| Formula | Space group | System | Theory | Remark | Calculated smallest direct gap [eV] | observed |
|---|---|---|---|---|---|---|
| Ga₂AsSb | #156 | (112̄0) face, 4.2 Å film | PBEsol | - | 1.474 | bulk GaAs0.5Sb0.5 (alloy, F-43m): band gap = 0.81 eV |
| bismuth oxysulfide | #139 | (100) face, 7.6 Å film | PBE+D3(BJ) | - | 1.837 | - |
| AgSbTe2 | R-3m | (11-20) surface, 4.3 Å film | PBE | - | 0.756 | - |
| corundum-type indium oxide | - | (0001) face, 9.7 Å film | TPSS | - | 1.528 | bulk In2O3 (cubic, Ia-3): band gap = 2.8 eV (direct) |
| 3R-molybdenum diselenide | - | 2D sheet, 3 layers | WC | - | 1.418 | bulk MoSe2 (2H, P63/mmc): smallest direct gap = 1.69 eV (single crystal, 77 K, A exciton series limit, E perpendicular to c, exciton absorption series) |
| Sn2GeSSe5 | Cm | sheet, 2 layers | r2SCAN | - | 0.695 | - |
| PbGa₂GeTe₂ | #12 | 2D sheet, 1 layer | r2SCAN+D3(BJ) | doubtful: the gap is so narrow that the bands may be crossed or inverted | 0.145 | - |
| InAlSb₂ | #156 | (112̄0) face, 6.7 Å film | WC | - | 0.979 | - |
| magnesium silicon nitride | #160 | (112̄0) face, 7.7 Å film | HSE06@PBE | - | 2.790 | MgSiN2 (Pna21): smallest direct gap = 6.35 eV (film, optical transmittance) |
| Ga3AlPAs3 | Cm | (010) surface, 6.0 Å film | HSE06@PBE | - | 1.139 | - |
| Sc₃AlN₄ | #166 | (112̄0) face, 4.6 Å film | r2SCAN | - | 0.330 | - |
| GeBiSbTe4 | R3m | sheet, 1 layer | PBE | - | 0.639 | bulk GeBiSbTe4 (trigonal, R-3m): band gap = 0.2 eV |